{"formula": "BaFe₂PAs", "sg": "I4mm, No. 107", "case": "under biaxial strain of -1.5% in the (110) plane", "xc": "SCAN", "calculated band gap [eV]": 0.00}
{"formula": "Sc₄In₃N₇", "sg": "C2/m, No. 12", "case": "ε_[010] = -2%, uniaxial", "xc": "PBE", "hole effective mass (harmonic mean over directions) [m_e]": 0.490, "E_strain [meV/atom]": 3.802, "uniaxial stress σ (positive in tension) [GPa]": -5.161}
{"formula": "Co8BN", "sg": "P-42m", "xc": "PET-OMat-S (machine-learned potential)", "average volume per atom [Å3/atom]": 10.6}
{"formula": "TaW3Se5Te3", "sg": "Pm", "case": "-1.5% uniaxial strain along [100]", "xc": "PBE+D3(BJ)", "largest Te–ligand distance in the first coordination shell [Å]": 2.768, "average transverse strain [%]": 0.271}
{"formula": "ordered In₀.₈Al₀.₂P", "sg": "Cm, No. 8", "xc": "PBEsol", "hole effective mass (harmonic mean over directions) [m_e]": 0.174}
{"formula": "ordered Si₀.₅Ge₀.₂₅Sn₀.₂₅", "sg": "R3m, No. 160", "case": "ε_[112̄0] = -0.5%, uniaxial", "xc": "LDA", "density of states within about 0.2 eV of the Fermi energy [states/eV per atom]": 0.075}
{"formula": "AuBiH₄", "sg": "Cmmm, No. 65", "case": "under an applied pressure of 3 GPa", "xc": "LDA", "density of states within about 0.2 eV of the Fermi energy [states/eV per atom]": 0.241}
{"formula": "ordered Hf₀.₅Ti₀.₅B", "sg": "Pmc2₁, No. 26", "xc": "PET-MAD-S 1.6 (machine-learned potential)", "E_form [eV/atom]": -0.88}
{"formula": "V₂CO", "sg": "P6̄m2, No. 187", "xc": "SevenNet-0 (machine-learned potential)", "remark": "doubtful: it relaxed to a cell whose proportions differ from the given one's by over 8%; without LO-TO splitting", "highest phonon wavenumber at q = 0 (without LO–TO splitting) [1/cm]": 614}
{"formula": "Ba₂ZrNbO₆", "sg": "P4/mmm, No. 123", "case": "ε_[001] = -1.5%, uniaxial", "xc": "PET-MAD-S 1.6 (machine-learned potential)", "E_strain [meV/atom]": 2.966, "uniaxial stress σ (positive in tension) [GPa]": -4.550}
{"formula": "ZrSi₅C₃Ge₃", "sg": "P3m1, No. 156", "xc": "PBE", "E_form [eV/atom]": 0.24}
{"formula": "c-BN", "xc": "LDA", "remark": "without LO-TO splitting", "highest phonon wavenumber at q = 0 (without LO–TO splitting) [1/cm]": 1068, "lab value": "highest zone-centre phonon 1056 cm⁻¹ (zinc blende (cubic), Raman scattering)"}
{"formula": "ordered Ge₀.₅Si₀.₅S₂", "sg": "P4̄m2, No. 115", "xc": "PBE+D3(BJ)", "E_form [eV/atom]": -0.55}
{"formula": "3C-SiC", "sg": "F4̄3m, No. 216", "xc": "HSE06", "calculated band gap [eV]": 2.25, "lab value": "band gap 2.39 eV (3C)"}
{"formula": "TiMoN₂", "sg": "P6̄m2, No. 187", "case": "under biaxial strain of +1.6% in the (0001) plane", "xc": "PBE", "calculated band gap [eV]": 0.00}
{"formula": "ordered Cd₀.₂Zn₀.₈S", "sg": "I4̄m2, No. 119", "xc": "mBJ", "hole effective mass (harmonic mean over directions) [m_e]": 0.566}